Simulation summary

At the r2SCAN+rVV10 level, CdI₄Pb [R-3m] shows an E<sub>f</sub> of -0.98 eV per atom. At the r2SCAN+rVV10 level, pyrochlore Lu<sub>2</sub>Mn<sub>2</sub>O<sub>7</sub> shows a CBM effective mass of 0.99 m_e. According to MACE-MPA-0 (machine-learned potential), TiNiSi2 [P4/mmm] (remark: without LO-TO splitting) has a highest-frequency Γ mode without LO–TO splitting of 339 cm-1. At the TPSS level, SrAg<sub>2</sub>ZrSn<sub>2</sub> [R3m] (+0.8% (0001) biaxial strain) shows a computed energy gap of 0.00 eV. Experiment gives Si0.5Ge0.5 (diamond-type random alloy, Fd-3m) a highest zone-centre phonon of 490 cm⁻¹ (film, 300 K, Raman scattering). According to PET-MAD-S 1.6 (machine-learned potential), zinc blende Si<sub>0.5</sub>Ge<sub>0.5</sub> (remark: without LO-TO splitting) has a highest-frequency Γ mode without LO–TO splitting of 413 cm-1. At the GFN1-xTB (tight binding) level, ordered W<sub>0.75</sub>Mo<sub>0.25</sub>S<sub>2</sub> [P-6m2] (-1.2% uniaxial deformation along [0001]) shows a strain energy of 0.666 meV/atom and a uniaxial stress σ (positive in tension) of -1.078 GPa. At the PET-OMat-S (machine-learned potential) level, ordered In<sub>0.6</sub>Al<sub>0.4</sub>As<sub>0.4</sub>Sb<sub>0.6</sub> [R3m] (+2% (0001) biaxial strain) shows a V/N of 32.0 Å³ per atom. At the r2SCAN level, a 2D sheet of AsNbSe<sub>4</sub> (fixed AsNbS<sub>4</sub> cell) shows a D(E) averaged from about 0.2 eV below to about 0.2 eV above E<sub>F</sub> of 0.248 states/eV per atom. According to PBE, CoNiGeSi [P2<sub>1</sub>] has a shortest center-to-vertex distance in the Si coordination polyhedron of 2.359 Å and a maximum first-shell bond length around silicon of 2.879 Å. Measurements on Fe (Im-3m) find a bulk modulus of 160 GPa (approximate). According to PBEsol, bcc iron has an incompressibility of 219 GPa. According to PBE, WMoGeSi3 [Amm2] has a V/N of 14.1 Å³ per atom. At the PBEsol level, a 2D sheet of Bi<sub>5</sub>SbSeTe<sub>8</sub> (isotropic in-plane strain of -2%) shows a directionally averaged hole effective mass (harmonic mean) of 0.308 m_e, a strain energy of 6.202 meV/atom and a mean in-plane 2D stress (positive = tensile) of -1.592 N/m.